Simulation summary

Within SevenNet-l3i5 (machine-learned potential), trigonal Bi2CoO6 [P-31m, No. 162] (+0.8% uniaxial deformation along [0001]) is found to have an atomic volume of 13.4 Å3/atom.
orthorhombic Cu2Na4PSb [Amm2, No. 38] was studied in DFT (PBEsol), where its atomic volume equals 21.6 Å3/atom.
tetragonal NbRu6Si4W [I4/mmm, No. 139] (at a pressure of 4 GPa) was studied in DFT (PBEsol), where its atomic volume equals 13.0 Å3/atom.
monoclinic Br4Cs2InK [P2/m, No. 10] (at a pressure of 4.5 GPa) was studied in DFT (PBEsol), where its atomic volume equals 33.1 Å3/atom.
Sc2GaAlN4 [P4/mmm] (at 2.5 GPa) was studied in PET-MAD-S 1.6 (machine-learned potential), where its atomic volume equals 10.1 Å3/atom.
Within HSE06 hybrid DFT, MnPt2 [Immm] (remark: not the ground state) is found to have an atomic volume of 15.4 Å3/atom.
zinc blende beryllium selenide [F-43m, No. 216] (at a pressure of 5 GPa) was studied in SOGGA11, where its atomic volume equals 16.1 Å3/atom.
Ba2CdH6 [P-3m1] was studied in TM, where its atomic volume equals 14.1 Å3/atom.
tetragonal MgNSr2Zn [P4/mmm, No. 123] was studied in MACE-MPA-0 (machine-learned potential), where its atomic volume equals 24.2 Å3/atom.
tetragonal KLiNaTe4V [I-4, No. 82] was studied in r²SCAN+SOC, where its atomic volume equals 34.6 Å3/atom.
Cs2Mg2SnTe4 [C2/m] was studied in DFT-LDA, where its atomic volume equals 35.9 Å3/atom.
hexagonal YAl2 (yttrium dialuminide) [P6/mmm, No. 191] was studied in r2SCAN meta-GGA, where its atomic volume equals 21.1 Å3/atom.
monoclinic Ba2I2SSe [C2, No. 5] was studied in r²SCANh, where its atomic volume equals 38.5 Å3/atom.
SrCu2In2 [I4/mmm] was studied in PET-OMat-S (machine-learned potential), where its atomic volume equals 22.6 Å3/atom.
Measurements on NaYO2 (C2/c) find a volume of 13.62 Å³/atom (diffraction). hexagonal NaYO2 (sodium yttrium oxide) [P63/mmc, No. 194] was studied in r²SCAN+rVV10+SOC, where its atomic volume equals 13.9 Å3/atom.
In the lab, ZnTe (F-43m) shows a volume of 28.08 Å³/atom (diffraction). hexagonal ZnTe (zinc telluride) [P6422, No. 181] was studied in DFT (PBEsol), where its atomic volume equals 25.1 Å3/atom.
rhombohedral PdO2 (palladium(IV) oxide) [R-3m, No. 166] was studied in r²SCAN+D3(BJ), where its atomic volume equals 11.5 Å3/atom.
Within HSE06 hybrid DFT, CdHgZn2Se4 [P3m1] is found to have an atomic volume of 26.1 Å3/atom.
cubic LaO6PRa2 [Fm-3m, No. 225] was studied in PET-MAD-S 1.6 (machine-learned potential), where its atomic volume equals 14.4 Å3/atom.
Within PET-OMAD-S+D3(BJ) (machine-learned potential), K2InGaH4 [Amm2] is found to have an atomic volume of 18.1 Å3/atom.
Within DFT (PBEsol), rhombohedral Ag3Pt5 [R-3m, No. 166] is found to have an atomic volume of 15.4 Å3/atom.
Within DFT-LDA, tetragonal ordered In0.5Al0.5Sb [P-4m2, No. 115] (ε_biax = +1.6% in the (001) plane) is found to have an atomic volume of 31.3 Å3/atom.
Within DFT (PBEsol), monoclinic Fe2O7Sb2 [C2/m, No. 12] (remark: not the ground state) is found to have an atomic volume of 13.8 Å3/atom.
tetragonal AsLaPRu2 [I4mm, No. 107] was studied in MS1, where its atomic volume equals 18.0 Å3/atom.